Calculated properties

We ran r²SCAN on ZrAgZn in P-62m and found that its volume is 18.3 Å³/atom.
When orthorhombic MnPt4Zn3 in Pmmm is calculated with r²SCAN, the volume is 14.3 Å³/atom.
We ran MACE-MPA-0 (machine-learned potential) on cubic W3Sn in Pm-3n and found that its volume is 16.6 Å³/atom.
We ran GGA-PBEsol on orthorhombic Y5ScIn2O2 in Amm2 and found that its volume is 21.1 Å³/atom.
As measured, MgCu2SiS4 (Pmn21) has a volume of 18.83 Å³/atom (293 K, diffraction). When tetragonal MgCu2SiS4 in I-42m is calculated with GGA-PBEsol, the volume is 18.3 Å³/atom.
We ran GGA-PBEsol on Ba2TlNbO6 in Fm-3m and found that its volume is 14.8 Å³/atom.
When TiTe2 (P-3m1) is measured, the volume is 26.76 Å³/atom (diffraction). When 1T-TiTe2 in P-3m1 is calculated with vdW-DF2, the volume is 31.3 Å³/atom.
We ran PET-OMat-S (machine-learned potential) on tetragonal VMo2 in I4/mmm and found that its volume is 14.9 Å³/atom.